With DFT (PBE), we obtain for cubic lead zirconate titanate 50/50 (Pb$_{2}$ZrTiO$_{6}$) (space group Fm$\bar{3}$m) a cell volume per atom of 13.5 Å^3/atom. Calculations on cubic MgZnO$_{2}$ (magnesium zinc oxide) (space group Fd$\bar{3}$m) with DFT (LDA) yield a cell volume per atom of 9.2 Å^3/atom. With DFT (PBEsol), we obtain for Li6CSe (space group P-6m2) (at 12 GPa) a cell volume per atom of 10.5 Å^3/atom. Calculations on Sn2Ge7Si (space group R3m) with MACE-MPA-0 (machine-learned potential) yield a cell volume per atom of 25.3 Å^3/atom. Calculations on tetragonal Ru-Ni-Al compound RuNiAl$_{2}$ (space group I4/mmm) with PET-OMat-S (machine-learned potential) yield a cell volume per atom of 12.8 Å^3/atom. Calculations on PtNi3Ge2Si2 (space group Pm) with DFT (PBEsol) yield a cell volume per atom of 13.3 Å^3/atom. With PET-MAD-S 1.6 (machine-learned potential), we obtain for quartz (silicon(IV) oxide) (space group P3$_{2}$21) ((0001) plane strained biaxially by -0.5%) a cell volume per atom of 12.5 Å^3/atom. In the lab, unstrained SiO2 (P3221) shows a volume of 12.56 Å³/atom (diffraction). Calculations on Mn2SiO4 (space group Fd-3m) with rigid-ion Morse (force field) (remark: not the ground state) yield a cell volume per atom of 10.6 Å^3/atom. When Mn2SiO4 (Pnma) is measured, the volume is 11.61 Å³/atom (diffraction).